Nb2TaCN2 [P3m1, No. 156]
functional: MACE-MPA-0 (machine-learned potential)
heat of formation: -0.76 eV atom⁻¹

Ti3NbAl2C2 [P-3m1, No. 164], P-3m1 ordered phase, 0% dissimilar pairs
functional: SevenNet-l3i5 (machine-learned potential)
heat of formation: -0.71 eV atom⁻¹

Sr5Re5Si6 [Cm, No. 8]
functional: AM05
remark: doubtful: it includes the strain energy of another functional's geometry
heat of formation: 0.14 eV atom⁻¹

Ca6AuSiN2 [Fm-3m, No. 225]
functional: MACE-MPA-0 (machine-learned potential)
heat of formation: -0.75 eV atom⁻¹

Sr4Fe9O17 [C2, No. 5]
functional: PBE+U
heat of formation: -2.09 eV atom⁻¹

fergusonite yttrium tantalate [C2/c, No. 15]
functional: MACE-MPA-0+D3(BJ) (machine-learned potential)
heat of formation: -3.48 eV atom⁻¹
expt.: formation enthalpy = -2067 kJ/mol (powder, 298 K, oxide melt solution calorimetry)

Ni3Cu3Sn2 [Pm, No. 6]
functional: DFT-PBEsol
heat of formation: -0.13 eV atom⁻¹

KNbS3 [R3m, No. 160]
functional: DFT (LDA)
heat of formation: -1.23 eV atom⁻¹

RuIrO4 [P21/c, No. 14]
functional: MACE-MPA-0 (machine-learned potential)
heat of formation: -0.96 eV atom⁻¹

Ni2GeSi [Pmn21, No. 31]
functional: revPBE
remark: doubtful: it includes the strain energy of another functional's geometry
heat of formation: -0.35 eV atom⁻¹

MgCoO2 [P3m1, No. 156]
functional: vdW-DF-C09
remark: doubtful: it includes the strain energy of another functional's geometry
heat of formation: -1.74 eV atom⁻¹

Al2PAs [R3m, No. 160]
functional: DFT-PBE
remark: doubtful: it includes the strain energy of another functional's geometry
heat of formation: -0.55 eV atom⁻¹

AuMg3 [P63/mmc, No. 194]
functional: PBE+D4
remark: doubtful: it includes the strain energy of another functional's geometry
heat of formation: -0.28 eV atom⁻¹

GeTi2O6 [C2]
functional: DFT (r2SCAN)
remark: doubtful: it includes the strain energy of another functional's geometry
heat of formation: -2.74 eV atom⁻¹

NaMg14V [P-6m2, No. 187]
functional: DFT-PBEsol
heat of formation: 0.12 eV atom⁻¹

hexagonal Ni2In
functional: DFT-PBE
heat of formation: -0.03 eV atom⁻¹